First-principles data

Task: estimate the GW (G0W0 from r²SCAN) result for Rb2SF4Cl2 in I4/mmm (on the lattice of Cs2SF4Cl2).
Answer: calculated smallest direct gap 4.902 eV

Q: What does BEEF-vdW give for γ-GaSe in R3m?
A: The calculated smallest direct gap is 0.913 eV.
When it is measured, the band gap is 2.1 eV (Photoluminescence).

Q: What does HSE give for PbHg3ZnTe5 in R3m?
A: The calculated smallest direct gap is 0.764 eV and the hole effective mass (harmonic mean over directions) is 0.270 mₑ.

Q: What does optB88-vdW give for strontium zinc fluoride (SrZn2F6) in P-31m, trigonal (+2% [1-100] uniaxial strain)?
A: The calculated smallest direct gap is 4.835 eV.

Task: estimate the GW (G0W0 from r²SCAN) result for yttrium scandium indium nitride (YSc2InN4) in P4mm, tetragonal (+2.25% biaxial (001) strain at constant perpendicular cell length).
Answer: calculated smallest direct gap 1.463 eV

Task: estimate the HSE12 result for Ba4Te3Se in Pm-3m, cubic (at the lattice parameters of Ba4PoTe3).
Answer: calculated smallest direct gap 2.761 eV

Task: estimate the DD-r²SCANH result for InAl3As4 in P-43m (-0.8% uniaxial strain along [001]).
Answer: calculated smallest direct gap 2.246 eV

Task: estimate the DFT-LDA result for Ca4AsSe2Cl in I4/mmm, tetragonal.
Answer: calculated smallest direct gap 1.348 eV

Task: estimate the HSEsol result for CuAuCdGeS3Te in P1, triclinic (at 1 GPa).
Answer: calculated smallest direct gap 0.843 eV

Q: What does HSE give for SnCN2 in P6_3/mmc, hexagonal (remark: doubtful)?
A: The calculated smallest direct gap is 2.215 eV.

Task: estimate the GGA-PBEsol result for silver lithium lanthanum phosphide (AgLi2LaP2) in P-3m1, trigonal.
Answer: calculated smallest direct gap 0.252 eV

Q: What does DSH give for MgZnGeSe4 in I-4, tetragonal?
A: The calculated smallest direct gap is 3.440 eV.

Task: estimate the CAM-B3LYP result for MgTe in R-3m (-1% uniaxial strain along [11-20]).
Answer: calculated smallest direct gap 5.590 eV
In the lab, unstrained MgTe (F-43m) shows a band gap of 3.67 eV (2 K).

Task: estimate the r²SCAN+D3(BJ) result for CdI2-type HfSe2 (-1% [0001] uniaxial strain).
Answer: calculated smallest direct gap 1.730 eV
In experiments on unstrained HfSe2 (1T, P-3m1), the smallest direct gap is 2.02 eV (reflectivity).

Task: estimate the HSE result for sodium indium phosphide (Na3InP2) in Ibam, orthorhombic (-3% biaxial (001) strain at constant perpendicular cell length).
Answer: calculated smallest direct gap 1.694 eV
In the lab, unstrained Na3InP2 (P21/c) shows a band gap of 1.37 eV (powder, UV-Vis reflectance).

Task: estimate the HSE result for strontium cadmium sulfide (Sr2CdS3) in Immm, orthorhombic.
Answer: calculated smallest direct gap 3.057 eV